Computed values

We ran HSE06 on a (100)-oriented SnAgBa surface [P4/nmm] (12.2 Å film) and found that its E_vac − EF is 3.05 eV.

We ran HSE06 on PdRbCsSe2 [C2/m] and found that its average distance d_avg from Rb to the 17 nearest atoms is 3.983 Å and its average distance d_avg from Cs to the 17 nearest atoms is 3.985 Å.

When a Zn_{Ga} center in Ga2NiFe [P4/mmm] (1 in 16) is calculated with SevenNet-l3i5 (machine-learned potential) (remark: doubtful: it relaxed to a cell whose proportions differ from the given one's by over 8%), the substitution energy E_sub is 0.29 eV.

We ran sX-LDA on a neutral Ge-on-Te antisite in a sheet of GeTe (36-atom cell) (remark: doubtful: this k-mesh is coarse for a metal) and found that its E_vac − EF is 4.86 eV.

We ran r2SCAN on a (001)-oriented In2RhLa surface [Cmcm] (11.9 Å film) and found that its E_vac − EF is 3.99 eV.

When the (11-20) surface of MgYAu2Zn2 [P-3m1] (6.7 Å film) is calculated with r2SCAN+D3(BJ), the E_vac − EF is 4.19 eV.

We ran LC-ωPBE on a neutral C vacancy in MgB2C2 [Pnnm] (60-atom cell) (remark: doubtful) and found that its calculated maximum bandgap in the neighbourhood of the Fermi energy is 3.896 eV.

When a Re_{Ta} center in TaLaBa2O6 [R-3] (1 in 4) is calculated with vdW-DF-cx (remark: doubtful: it includes the strain energy of another functional's geometry), the substitution energy E_sub is 5.49 eV.

We ran SCAN0 on K2RbOCl [P4/mbm] and found that its volume per atom is 27.3 Å³ per atom.

We ran PBEsol on a (001)-oriented InAuTe2 surface [I-42m] (13.8 Å film) and found that its VBM depth below vacuum is 5.56 eV.

We ran r2SCAN on Bi substituting for Ti in a sheet of HfTi2Te6 (1 in 8) and found that its substitution energy E_sub is 2.36 eV.

When a Pd_{i}^× center in Pd7MgTe2 [I4/mmm] (30-atom cell, from the pure elements) is calculated with PET-OMat-S (machine-learned potential), the E_form is -0.03 eV.

When trilayer nickelate Ni3La4O8 is calculated with PBEsol+U, the density of states within about 0.4 eV of the Fermi energy is 0.250 states/eV per atom.

We ran r2SCAN on the (11-20) surface of HgBi2 [P-3m1] (9.0 Å film) and found that its calculated energy gap is 0.76 eV.

As measured, Si0.5Ge0.5 (alloy, amorphous) has an optical gap of 1.45 eV (film, hydrogenated a-Si,Ge:H, about 50 at.% Ge, glow discharge, Tauc plot). We ran LDA on a (001)-oriented SiGe surface [C2/m] (6.7 Å film, hydrogen-capped) (remark: doubtful: the cell's symmetry or starting geometry may have kept it from a lower structure) and found that its calculated energy gap is 1.51 eV.

In experiments on undoped VLaO4 (monoclinic monazite, P21/c), the band gap is 3.4 eV (powder, 300 K, diffuse reflectance). When an Y_{La} center in tetragonal VLaO4 (1 in 8) is calculated with r2SCAN, the calculated maximum bandgap in the neighbourhood of the Fermi energy is 3.431 eV and the calculated HOMO-LUMO energy gap ΔEHL is 3.431 eV.

When a Vac_{Pt}^× center (next to 4 Ni and 8 Pt) in AuNiPt4 [P4/mmm] (24-atom cell) is calculated with LDA, the density of states within about 0.4 eV of the Fermi energy is 1.351 states/eV per atom, the spin polarization near EF is -9.05 %, the total magnetization of the cell is 2.599 μB and the max. atomic spin moment ms is 0.388 μB.

When a Sc_{Sn} center in SnCaO3 [R-3] (12.5% Sc) is calculated with PBEsol, the total magnetization of the cell is 1 μB and the max. atomic spin moment ms is 0.132 μB.

When a (001)-oriented Sn2BaO3 surface [Imma] (5.1 Å film) is calculated with LAK, the electron affinity is 3.03 eV.

When an Y_{La} center in double perovskite La2MgGeO6 (1 in 8) is calculated with r2SCAN, the lattice parameter along the a axis is 5.512 Å, the lattice parameter c is 13.29 Å, the average distance from the dopant site to its 3 nearest neighbors is 2.322 Å and the lattice volume change on a per-atom basis is -0.608 %.

When LaY2B6 [R-3m] is calculated with r2SCAN-L, the volume per atom is 12.9 Å³ per atom.

We ran PBEsol on a (100)-oriented ZnPd7Sb2As2 surface [I4/mmm] (8.0 Å film) and found that its mean nearest-neighbor separation is 2.510 Å, its slab thickness between the outermost nuclei is 7.527 Å and its smallest interatomic separation is 2.383 Å.

When CaSrB4C4 [I422] is calculated with PBEsol, the CBM effective mass is 0.71 m_e.

We ran r2SCAN on a (100)-oriented VNa3Br6 surface [C2] (13.4 Å film) and found that its max. atomic spin moment ms is 1.931 μB.